DFT results

* BGaSb2 in No. 115, neutral antimony-on-gallium antisite defect, 64-site supercell: HSE03 (remark: doubtful: the step to a band edge, which was taken from another method's bands, may not hold here) calculated HOMO-LUMO energy gap ΔE_HL 0.000 eV
* ordered Cd0.5Zn0.5Cl2 in No. 12: MACE-MPA-0+D3(BJ) (machine-learned potential) volume 23.0 Å3/atom
* GeMg2N4Si in No. 7, neutral nitrogen vacancy (site 3 of 4), 32-atom cell, μ_i = μ_i(pure element): MACE-MPA-0+D3(BJ) (machine-learned potential) E_f 3.54 eV
* Sn3Ge3N8 in R3: PBEsol unit cell dimension a 10.06 Å, c 6.247 Å
* F2N2SiZr in No. 43: SevenNet-l3i5 (machine-learned potential) volume 12.3 Å3/atom
* ordered Hf0.5Zr0.5O2(010) slab in No. 59, 3.6 Å thick: PBEsol ionization potential (IP) 6.14 eV
* magnesium (Mg) in No. 225, neutral magnesium interstitial, 27-site supercell: PBE DOS near E_F (about ±0.4 eV) 0.413 states/eV per atom
* Ge2N2O(010) slab in No. 36, 11.7 Å thick: PBE calculated lowest direct band-gap energy E_dir 1.643 eV
* β-gallium(III) oxide(100) slab, 17.9 Å thick: HSE06@PBE CBM depth below vacuum 4.43 eV [measured: electron affinity 4 eV (single crystal, (100) face, photoemission spectroscopy)]
* B2 YZn in No. 221, substitutional mercury impurity at the zinc site, 1 in every 16 substituted: PBEsol substitutional energy -0.52 eV
* ZnSb2O4 in P42/mbc: PBEsol unit cell dimension a 8.429 Å, c 6.000 Å [measured: a = 8.501, c = 5.921 Å (powder, 300 K)]
* VCrP2Se8 in C2: r2SCAN+rVV10 formation enthalpy -0.44 eV per atom
* ordered MoS0.25Se1.75 in No. 6, substitutional antimony impurity at the selenium site (site 5 of 7), 1 in every 14 substituted: LDA (remark: doubtful: the moment doesn't fit the electron count, so bands are partly filled on this k-mesh) total magnetization of the cell 0.541 μB, largest local magnetic moment (spin contribution) 0.091 μB
* Sb2Sn2Te5 in No. 160: r2SCAN+rVV10 unit cell dimension a 4.339 Å, c 54.86 Å
* B1 hafnium nitride(001) slab, 4.5 Å thick: PBEsol surface energy σ 1.75 J m⁻²
* silicon disulfide (SiS2), substitutional gallium impurity at the silicon site in a sheet, 1 in every 8 substituted: PBE+D3 (remark: doubtful: it includes the strain energy of another functional's geometry) substitutional energy 1.46 eV
* AuPb4Pd in No. 97: RPBE calculated band-gap energy 0.00 eV
* double perovskite Ba2NbO6Sc in No. 225, substitutional titanium impurity at the niobium site, with 25% titanium: PBEsol (remark: doubtful: the cells may be in different spin or electronic states, so their differences needn't come from the stated change) calculated largest gap near E_F 2.730 eV
* ordered Sn0.25Ge0.125Si0.625 in No. 35, neutral tin vacancy, 32-site supercell: r2SCAN average displacement of first-nearest-neighbor atoms away from the defect site -0.388 Å, greatest distance moved by any host atom 0.620 Å
* Ge4Pb3Sn in No. 121: PET-OMAD-S (machine-learned potential) polycrystalline shear modulus in the Voigt-Reuss-Hill approximation 15.09 GPa, Hill Young's modulus E_H 40.56 GPa, C11 55.90 GPa, C12 37.24 GPa, C13 37.13 GPa, C33 56.03 GPa
* N4OSTi4 in No. 8: PBEsol mass per unit volume 2.956 g/cc, average nearest-neighbor distance 1.907 Å, unit cell dimension a 5.883 Å, b-axis length 10.57 Å, c 5.339 Å, lattice angle β of the conventional cell 91.19 degrees
* chalcostibite copper antimony disulfide, substitutional manganese impurity at the copper site, 1 in every 8 substituted: revPBE (remark: doubtful: the moment doesn't fit the electron count, so bands are partly filled on this k-mesh) total magnetization of the cell 4.858 μB, largest local magnetic moment (spin contribution) 4.115 μB
* lutetium fluoride (LuF3) in No. 164, (10-10) surface, 13.2 Å thick: PBE+D3(BJ) surface energy σ 0.47 J m⁻²
* ordered Hf0.5Ti0.5O2(100) slab in No. 31, 3.9 Å thick: PBE ionization potential (IP) 7.42 eV
* GaAl2P3 in I-4m2, (100) surface, 3.9 Å film: r2SCAN ionization potential (IP) 6.15 eV
* AlGaO3(0001) slab in No. 148, 13.3 Å thick: LDA ionization potential (IP) 7.03 eV
* Hf2O9SnSr3 in No. 65: PBEsol (remark: doubtful) hole effective mass (harmonic mean over directions) 1.152 m_e
* TiTaSi4 in F222, (110) surface, 6.3 Å film: PBEsol (remark: doubtful: it includes the strain energy of another functional's geometry) surface energy σ 2.80 J m⁻²
* IrPd3(10-10) slab in No. 164, 9.4 Å thick: rVV10 (remark: doubtful: it includes the strain energy of another functional's geometry) surface energy σ 1.85 J m⁻²
* GeS2Sb2Te2 in No. 160, ultrathin sheet, 2L: rev-vdW-DF2 (remark: doubtful) CBM depth below vacuum 4.26 eV
* Fe3Ge in Pm-3m, (111) surface, 4.1 Å film: LDA WF 4.63 eV
* As3GaIn2(100) slab in No. 119, 6.2 Å thick: LDA average nearest-neighbor distance 2.527 Å, z_max − z_min of the slab's atomic positions 4.772 Å, closest atom–atom distance 2.435 Å